Pb6S5Te (P2/m, no. 10) by DFT-PBE -> V/N 28.4 Å³ per atom
TiNiSi4 (R-3m, no. 166) by DFT-PBEsol -> V/N 14.4 Å³ per atom
CaMgCo4S8 (F-43m, no. 216) by DFT (LDA) -> V/N 16.5 Å³ per atom
SnSiGe2 (R3m, no. 160) by PET-OMat-S (machine-learned potential) -> V/N 25.8 Å³ per atom
ZrNb3C4 (R-3m, no. 166) by DFT-r2SCAN -> V/N 11.7 Å³ per atom
HfZrC2 (R-3m, no. 166) by DFT-PBEsol -> V/N 12.5 Å³ per atom
CoNi2Si6 (P-3m1, no. 164) by DFT-PBE -> V/N 13.1 Å³ per atom
ScV2Ni2N5 (Cmmm) by MACE-MPA-0 (machine-learned potential) -> V/N 14.1 Å³ per atom
O1-CoO2 (P-3m1) by vdW-DF-cx -> V/N 9.4 Å³ per atom; vs lab value: CoO2 (Cm): volume 10.12 Å³/atom (diffraction)
PbGe3Te4 (Cm) by DFT-r2SCAN -> V/N 29.9 Å³ per atom
Si7Ge (P-43m, no. 215) by MACE-MPA-0 (machine-learned potential) -> V/N 20.8 Å³ per atom
InGa2Al3P6 (P31m, no. 157) by DFT-PBEsol -> V/N 21.1 Å³ per atom